Q: What does HSE06 give for TiZr3Sr4O12 (P-1, no. 2)?
A: The computed band gap is 4.3 eV.

Q: What does r²SCAN+rVV10 give for Al4NiSc2Ge2 (I4/mmm, no. 139)?
A: The computed band gap is 0.0 eV.

Task: estimate the HSE06 result for SnCs2As2Se6 (P-3, no. 147).
Answer: computed band gap 1.0 eV

Task: estimate the HSE06 result for MnTe7Se8O32 (P1).
Answer: computed band gap 2.5 eV

Q: What does HSE06 give for LiDyO2 (P21/c) (remark: 4f levels left out)?
A: The computed band gap is 5.6 eV.

In the lab, Mg2GeO4 (spinel, Fd-3m) shows an optical gap of 5.1 eV (film, spectroscopic ellipsometry).
Task: estimate the G0W0 with spin-orbit coupling result for Mg2GeO4 (Pnma).
Answer: computed band gap 6.8 eV

In experiments on AgGaSe2 (I-42d), the band gap is 1.8 eV (powder, optical band gap).
Q: What does an optimally tuned hybrid with spin-orbit coupling give for chalcopyrite AgGaSe2 (I-42d)?
A: The computed band gap is 1.7 eV.

Q: What does r²SCAN+rVV10 give for Ti3Sn2O10 (Cmm2)?
A: The computed band gap is 2.2 eV.

Q: What does G0W0 with spin-orbit coupling give for Al2CaAs2 (R-3m, no. 166)?
A: The computed band gap is 1.2 eV.

Task: estimate the r²SCANh result for Sn2NbSbP6O24 (R3, no. 146).
Answer: computed band gap 4.7 eV

Task: estimate the HSE06+D3 result for PtCuSbS2 (P3m1, no. 156).
Answer: computed band gap 0.3 eV

Task: estimate the HSE06 result for Bi4Rb2Se7 (P2_1/m, no. 11).
Answer: computed band gap 1.2 eV